Simulation summary

Formula	Space group	Theory	Remark	Result	experimental value
2H-InSe	No. 194	Boltzmann equation in r2SCAN+rVV10	-	share of the lattice thermal conductivity that is tunnelling between modes at 300 K by the Boltzmann equation in r2SCAN 0.44 %; ratio of the best direction's lattice thermal conductivity to the worst's at 300 K by the Boltzmann equation in r2SCAN 7.24; lattice thermal conductivity in its worst direction at 300 K by the Boltzmann equation in r2SCAN 1.66 W/(m K); mean width of the phonons, as a share of their frequency, at 300 K by the Boltzmann equation in r2SCAN 0.90 %; mean lattice thermal conductivity at 300 K by the Boltzmann equation in r2SCAN 8.57 W/(m K)	InSe (R3m): thermal conductivity 8.5 W/(m K) (in the basal plane, 295 K, beam-offset time-domain thermoreflectance)
ordered Mg0.5Cd0.5Te	No. 115	Boltzmann equation in r2SCAN	-	share of the lattice thermal conductivity that is tunnelling between modes at 300 K by the Boltzmann equation in r2SCAN 0.70 %; ratio of the best direction's lattice thermal conductivity to the worst's at 300 K by the Boltzmann equation in r2SCAN 1.17; lattice thermal conductivity in its worst direction at 300 K by the Boltzmann equation in r2SCAN 5.36 W/(m K); mean width of the phonons, as a share of their frequency, in r2SCAN at 300 K 1.2 %; mean lattice thermal conductivity at 300 K by the Boltzmann equation in r2SCAN 5.96 W/(m K)	-
Y3Au3Sb4	I-43d	Boltzmann equation in r2SCAN	-	share of the lattice thermal conductivity that is tunnelling between modes at 300 K by the Boltzmann equation in r2SCAN 9.65 %; ratio of the best direction's lattice thermal conductivity to the worst's at 300 K by the Boltzmann equation in r2SCAN 1.00; lattice thermal conductivity in its worst direction at 300 K by the Boltzmann equation in r2SCAN 1.37 W/(m K); mean width of the phonons, as a share of their frequency, at 300 K by the Boltzmann equation in r2SCAN 1.74 %; mean lattice thermal conductivity in r2SCAN at 300 K 1.37 W/(m K)	-
CaLa2O12Sr2Ti3	No. 1	Boltzmann equation in r2SCAN	-	share of the lattice thermal conductivity that is tunnelling between modes at 300 K by the Boltzmann equation in r2SCAN 48.72 %; ratio of the best direction's lattice thermal conductivity to the worst's at 300 K by the Boltzmann equation in r2SCAN 1.12; lattice thermal conductivity in its worst direction at 300 K by the Boltzmann equation in r2SCAN 1.35 W/(m K); mean width of the phonons, as a share of their frequency, at 300 K by the Boltzmann equation in r2SCAN 5.13 %; mean lattice thermal conductivity in r2SCAN at 300 K 1.44 W/(m K)	-
ordered Mg0.75Cd0.25O	No. 8	Boltzmann equation in r2SCAN	-	share of the lattice thermal conductivity that is tunnelling between modes at 300 K by the Boltzmann equation in r2SCAN 1.00 %; ratio of the best direction's lattice thermal conductivity to the worst's at 300 K by the Boltzmann equation in r2SCAN 1.58; lattice thermal conductivity in its worst direction at 300 K by the Boltzmann equation in r2SCAN 18.00 W/(m K); mean width of the phonons, as a share of their frequency, in r2SCAN at 300 K 0.7 %; mean lattice thermal conductivity at 300 K by the Boltzmann equation in r2SCAN 21.80 W/(m K)	-
AlDyO3 perovskite	-	Boltzmann equation in r2SCAN	-	share of the lattice thermal conductivity that is tunnelling between modes at 300 K by the Boltzmann equation in r2SCAN 5.02 %; ratio of the best direction's lattice thermal conductivity to the worst's at 300 K by the Boltzmann equation in r2SCAN 1.28; lattice thermal conductivity in its worst direction at 300 K by the Boltzmann equation in r2SCAN 9.68 W/(m K); mean width of the phonons, as a share of their frequency, in r2SCAN at 300 K 1.5 %; mean lattice thermal conductivity in r2SCAN at 300 K 11.29 W/(m K)	-
BaTe2	I4/mcm	Boltzmann equation in r2SCAN	-	share of the lattice thermal conductivity that is tunnelling between modes at 300 K by the Boltzmann equation in r2SCAN 7.00 %; ratio of the lattice thermal conductivity in r2SCAN at 300 K in the best direction to that in the worst 1.02; lattice thermal conductivity in r2SCAN at 300 K in the worst direction 1.40 W/(m K); mean width of the phonons, as a share of their frequency, in r2SCAN at 300 K 2.7 %; mean lattice thermal conductivity at 300 K by the Boltzmann equation in r2SCAN 1.42 W/(m K)	-
Cu3GaTe4	Pmn21	Boltzmann equation in r2SCAN+rVV10	-	share of the lattice thermal conductivity that is tunnelling between modes at 300 K by the Boltzmann equation in r2SCAN 1.35 %; mean width of the phonons, as a share of their frequency, at 300 K by the Boltzmann equation in r2SCAN 1.09 %	-
Ag2MgSiTe4	No. 121	Boltzmann equation in r2SCAN	-	share of the lattice thermal conductivity that is tunnelling between modes at 300 K by the Boltzmann equation in r2SCAN 7.48 %; ratio of the best direction's lattice thermal conductivity to the worst's at 300 K by the Boltzmann equation in r2SCAN 1.39; lattice thermal conductivity in its worst direction at 300 K by the Boltzmann equation in r2SCAN 0.95 W/(m K); mean width of the phonons, as a share of their frequency, in r2SCAN at 300 K 3.9 %; mean lattice thermal conductivity at 300 K by the Boltzmann equation in r2SCAN 1.20 W/(m K)	-
ordered BeSiAs0.5P1.5	No. 5	Boltzmann equation in r2SCAN	-	share of the lattice thermal conductivity that is tunnelling between modes at 300 K by the Boltzmann equation in r2SCAN 0.06 %; ratio of the best direction's lattice thermal conductivity to the worst's at 300 K by the Boltzmann equation in r2SCAN 1.07; lattice thermal conductivity in its worst direction at 300 K by the Boltzmann equation in r2SCAN 80.41 W/(m K); mean width of the phonons, as a share of their frequency, in r2SCAN at 300 K 0.2 %; mean lattice thermal conductivity at 300 K by the Boltzmann equation in r2SCAN 82.42 W/(m K)	-
Cu2GeS2Se	No. 44	Boltzmann equation in r2SCAN	-	share of the lattice thermal conductivity that is tunnelling between modes at 300 K by the Boltzmann equation in r2SCAN 2.12 %; mean width of the phonons, as a share of their frequency, in r2SCAN at 300 K 3.1 %	-
BiSb3Te6	No. 160	Boltzmann equation in r2SCAN+rVV10	relaxed again to a volume 8% larger than its try's	share of the lattice thermal conductivity that is tunnelling between modes at 300 K by the Boltzmann equation in r2SCAN 15.48 %; mean width of the phonons, as a share of their frequency, at 300 K by the Boltzmann equation in r2SCAN 3.28 %; mean lattice thermal conductivity at 300 K by the Boltzmann equation in r2SCAN 1.25 W/(m K)	Bi0.5Sb1.5Te3 (alloy, R-3m): thermal conductivity 1.3 W/(m K) (total, p-type bulk ingot)
Mg3NiO4	No. 221	Boltzmann equation in r2SCAN	-	share of the lattice thermal conductivity that is tunnelling between modes at 300 K by the Boltzmann equation in r2SCAN 1.57 %; mean width of the phonons, as a share of their frequency, at 300 K by the Boltzmann equation in r2SCAN 0.79 %	-
In2Te6Zn3	No. 146	Boltzmann equation in r2SCAN+rVV10	-	share of the lattice thermal conductivity that is tunnelling between modes at 300 K by the Boltzmann equation in r2SCAN 2.06 %; ratio of the best direction's lattice thermal conductivity to the worst's at 300 K by the Boltzmann equation in r2SCAN 1.07; lattice thermal conductivity in its worst direction at 300 K by the Boltzmann equation in r2SCAN 3.19 W/(m K); mean width of the phonons, as a share of their frequency, at 300 K by the Boltzmann equation in r2SCAN 1.53 %; mean lattice thermal conductivity at 300 K by the Boltzmann equation in r2SCAN 3.32 W/(m K)	-
orthorhombic perovskite AlO3Sc	-	Boltzmann equation in r2SCAN	-	share of the lattice thermal conductivity that is tunnelling between modes at 300 K by the Boltzmann equation in r2SCAN 5.52 %; ratio of the best direction's lattice thermal conductivity to the worst's at 300 K by the Boltzmann equation in r2SCAN 1.16; lattice thermal conductivity in its worst direction at 300 K by the Boltzmann equation in r2SCAN 10.87 W/(m K); mean width of the phonons, as a share of their frequency, in r2SCAN at 300 K 1.2 %; mean lattice thermal conductivity in r2SCAN at 300 K 11.74 W/(m K)	-
Al2MgN4Sn	No. 121	Boltzmann equation in r2SCAN	-	share of the lattice thermal conductivity that is tunnelling between modes at 300 K by the Boltzmann equation in r2SCAN 0.17 %; ratio of the best direction's lattice thermal conductivity to the worst's at 300 K by the Boltzmann equation in r2SCAN 1.09; lattice thermal conductivity in its worst direction at 300 K by the Boltzmann equation in r2SCAN 72.67 W/(m K); mean width of the phonons, as a share of their frequency, at 300 K by the Boltzmann equation in r2SCAN 0.26 %; mean lattice thermal conductivity in r2SCAN at 300 K 74.8 W/(m K)	-
O6Si2Ti	No. 15	Boltzmann equation in r2SCAN	-	share of the lattice thermal conductivity that is tunnelling between modes at 300 K by the Boltzmann equation in r2SCAN 4.30 %; ratio of the best direction's lattice thermal conductivity to the worst's at 300 K by the Boltzmann equation in r2SCAN 1.61; lattice thermal conductivity in its worst direction at 300 K by the Boltzmann equation in r2SCAN 8.74 W/(m K); mean width of the phonons, as a share of their frequency, at 300 K by the Boltzmann equation in r2SCAN 1.19 %; mean lattice thermal conductivity at 300 K by the Boltzmann equation in r2SCAN 10.62 W/(m K); mean lattice thermal conductivity in r2SCAN at 300 K in grains of 20 nm 4.73 W/(m K)	-
SrWN3	P1	Boltzmann equation in r2SCAN	-	share of the lattice thermal conductivity that is tunnelling between modes at 300 K by the Boltzmann equation in r2SCAN 2.17 %; ratio of the best direction's lattice thermal conductivity to the worst's at 300 K by the Boltzmann equation in r2SCAN 2.18; lattice thermal conductivity in its worst direction at 300 K by the Boltzmann equation in r2SCAN 4.44 W/(m K); mean width of the phonons, as a share of their frequency, at 300 K by the Boltzmann equation in r2SCAN 1.39 %; mean lattice thermal conductivity at 300 K by the Boltzmann equation in r2SCAN 6.93 W/(m K); mean lattice thermal conductivity in r2SCAN at 300 K in grains of 20 nm 2.92 W/(m K)	-
Dy6OPt2	No. 14	Boltzmann equation in r2SCAN	-	share of the lattice thermal conductivity that is tunnelling between modes at 300 K by the Boltzmann equation in r2SCAN 15.27 %; mean width of the phonons, as a share of their frequency, at 300 K by the Boltzmann equation in r2SCAN 4.19 %	-
Bi3InS6	No. 160	Boltzmann equation in r2SCAN+rVV10	-	share of the lattice thermal conductivity that is tunnelling between modes at 300 K by the Boltzmann equation in r2SCAN 18.68 %; mean width of the phonons, as a share of their frequency, at 300 K by the Boltzmann equation in r2SCAN 5.92 %; mean lattice thermal conductivity at 300 K by the Boltzmann equation in r2SCAN 1.37 W/(m K)	-
Ga2SeSi	No. 122	Boltzmann equation in r2SCAN+rVV10	-	share of the lattice thermal conductivity that is tunnelling between modes at 300 K by the Boltzmann equation in r2SCAN 1.06 %; ratio of the best direction's lattice thermal conductivity to the worst's at 300 K by the Boltzmann equation in r2SCAN 1.13; lattice thermal conductivity in r2SCAN with dispersion forces at 300 K in the worst direction 11.51 W/(m K); mean width of the phonons, as a share of their frequency, at 300 K by the Boltzmann equation in r2SCAN 0.78 %; mean lattice thermal conductivity at 300 K by the Boltzmann equation in r2SCAN 12.50 W/(m K)	-
Al4O8Si	No. 12	Boltzmann equation in r2SCAN+rVV10	-	share of the lattice thermal conductivity that is tunnelling between modes at 300 K by the Boltzmann equation in r2SCAN 1.98 %; ratio of the best direction's lattice thermal conductivity to the worst's at 300 K by the Boltzmann equation in r2SCAN 2.41; lattice thermal conductivity in its worst direction at 300 K by the Boltzmann equation in r2SCAN 17.78 W/(m K); mean width of the phonons, as a share of their frequency, at 300 K by the Boltzmann equation in r2SCAN 0.98 %; mean lattice thermal conductivity in r2SCAN with dispersion forces at 300 K 28.9 W/(m K)	-
zincblende SZn	-	Boltzmann equation in r2SCAN	-	share of the lattice thermal conductivity that is tunnelling between modes at 300 K by the Boltzmann equation in r2SCAN 1.00 %; ratio of the best direction's lattice thermal conductivity to the worst's at 300 K by the Boltzmann equation in r2SCAN 1.00; lattice thermal conductivity in its worst direction at 300 K by the Boltzmann equation in r2SCAN 36.18 W/(m K); mean width of the phonons, as a share of their frequency, at 300 K by the Boltzmann equation in r2SCAN 1.80 %; mean lattice thermal conductivity at 300 K by the Boltzmann equation in r2SCAN 36.18 W/(m K); mean lattice thermal conductivity in r2SCAN at 300 K in grains of 20 nm 4.83 W/(m K)	thermal conductivity 0.27 W/(cm K) (cubic, 300 K)
Cd2CuGaSe4	No. 121	Boltzmann equation in r2SCAN	-	share of the lattice thermal conductivity that is tunnelling between modes at 300 K by the Boltzmann equation in r2SCAN 3.34 %; ratio of the best direction's lattice thermal conductivity to the worst's at 300 K by the Boltzmann equation in r2SCAN 1.07; lattice thermal conductivity in its worst direction at 300 K by the Boltzmann equation in r2SCAN 3.57 W/(m K); mean width of the phonons, as a share of their frequency, at 300 K by the Boltzmann equation in r2SCAN 3.02 %; mean lattice thermal conductivity in r2SCAN at 300 K 3.73 W/(m K)	-
Cu2MgS3SiTe	No. 8	Boltzmann equation in r2SCAN	-	share of the lattice thermal conductivity that is tunnelling between modes at 300 K by the Boltzmann equation in r2SCAN 3.13 %; ratio of the best direction's lattice thermal conductivity to the worst's at 300 K by the Boltzmann equation in r2SCAN 1.21; lattice thermal conductivity in its worst direction at 300 K by the Boltzmann equation in r2SCAN 3.94 W/(m K); mean width of the phonons, as a share of their frequency, in r2SCAN at 300 K 3.2 %; mean lattice thermal conductivity at 300 K by the Boltzmann equation in r2SCAN 4.46 W/(m K)	-
TaI2Cl2	Immm	Boltzmann equation in r2SCAN+rVV10	-	share of the lattice thermal conductivity that is tunnelling between modes at 300 K by the Boltzmann equation in r2SCAN 2.25 %; ratio of the best direction's lattice thermal conductivity to the worst's at 300 K by the Boltzmann equation in r2SCAN 6.43; lattice thermal conductivity in its worst direction at 300 K by the Boltzmann equation in r2SCAN 0.84 W/(m K); mean width of the phonons, as a share of their frequency, at 300 K by the Boltzmann equation in r2SCAN 1.38 %; mean lattice thermal conductivity at 300 K by the Boltzmann equation in r2SCAN 2.36 W/(m K)	-
CrN2	P63/mmc	Boltzmann equation in r2SCAN	-	share of the lattice thermal conductivity that is tunnelling between modes at 300 K by the Boltzmann equation in r2SCAN 0.05 %; ratio of the best direction's lattice thermal conductivity to the worst's at 300 K by the Boltzmann equation in r2SCAN 1.23; lattice thermal conductivity in its worst direction at 300 K by the Boltzmann equation in r2SCAN 165.84 W/(m K); mean width of the phonons, as a share of their frequency, at 300 K by the Boltzmann equation in r2SCAN 0.19 %; mean lattice thermal conductivity in r2SCAN at 300 K 178.56 W/(m K)	-
ordered Ga0.5Al0.5Sb	No. 160	Boltzmann equation in r2SCAN+rVV10	-	share of the lattice thermal conductivity that is tunnelling between modes at 300 K by the Boltzmann equation in r2SCAN 0.13 %; ratio of the best direction's lattice thermal conductivity to the worst's at 300 K by the Boltzmann equation in r2SCAN 1.08; lattice thermal conductivity in its worst direction at 300 K by the Boltzmann equation in r2SCAN 38.12 W/(m K); mean width of the phonons, as a share of their frequency, at 300 K by the Boltzmann equation in r2SCAN 0.39 %; mean lattice thermal conductivity in r2SCAN with dispersion forces at 300 K 40.2 W/(m K)	-
Bi3ScSe6	No. 11	Boltzmann equation in r2SCAN+rVV10	-	share of the lattice thermal conductivity that is tunnelling between modes at 300 K by the Boltzmann equation in r2SCAN 38.00 %; ratio of the best direction's lattice thermal conductivity to the worst's at 300 K by the Boltzmann equation in r2SCAN 2.42; lattice thermal conductivity in its worst direction at 300 K by the Boltzmann equation in r2SCAN 0.39 W/(m K); mean width of the phonons, as a share of their frequency, at 300 K by the Boltzmann equation in r2SCAN 6.20 %; mean lattice thermal conductivity at 300 K by the Boltzmann equation in r2SCAN 0.63 W/(m K)	-
S2Sb	No. 4	Boltzmann equation in r2SCAN+rVV10	-	share of the lattice thermal conductivity that is tunnelling between modes at 300 K by the Boltzmann equation in r2SCAN 11.00 %; ratio of the best direction's lattice thermal conductivity to the worst's at 300 K by the Boltzmann equation in r2SCAN 1.88; lattice thermal conductivity in its worst direction at 300 K by the Boltzmann equation in r2SCAN 0.99 W/(m K); mean width of the phonons, as a share of their frequency, at 300 K by the Boltzmann equation in r2SCAN 2.80 %; mean lattice thermal conductivity at 300 K by the Boltzmann equation in r2SCAN 1.33 W/(m K)	-
Ca6O8Sn	No. 225	Boltzmann equation in r2SCAN	-	share of the lattice thermal conductivity that is tunnelling between modes at 300 K by the Boltzmann equation in r2SCAN 4.38 %; ratio of the best direction's lattice thermal conductivity to the worst's at 300 K by the Boltzmann equation in r2SCAN 1.00; lattice thermal conductivity in its worst direction at 300 K by the Boltzmann equation in r2SCAN 8.66 W/(m K); mean width of the phonons, as a share of their frequency, at 300 K by the Boltzmann equation in r2SCAN 1.66 %; mean lattice thermal conductivity in r2SCAN at 300 K 8.66 W/(m K)	-
ordered BeTe0.75Se0.25	No. 115	Boltzmann equation in r2SCAN	-	share of the lattice thermal conductivity that is tunnelling between modes at 300 K by the Boltzmann equation in r2SCAN 0.23 %; ratio of the best direction's lattice thermal conductivity to the worst's at 300 K by the Boltzmann equation in r2SCAN 1.46; lattice thermal conductivity in its worst direction at 300 K by the Boltzmann equation in r2SCAN 30.41 W/(m K); mean width of the phonons, as a share of their frequency, at 300 K by the Boltzmann equation in r2SCAN 0.36 %; mean lattice thermal conductivity in r2SCAN at 300 K 39.7 W/(m K)	-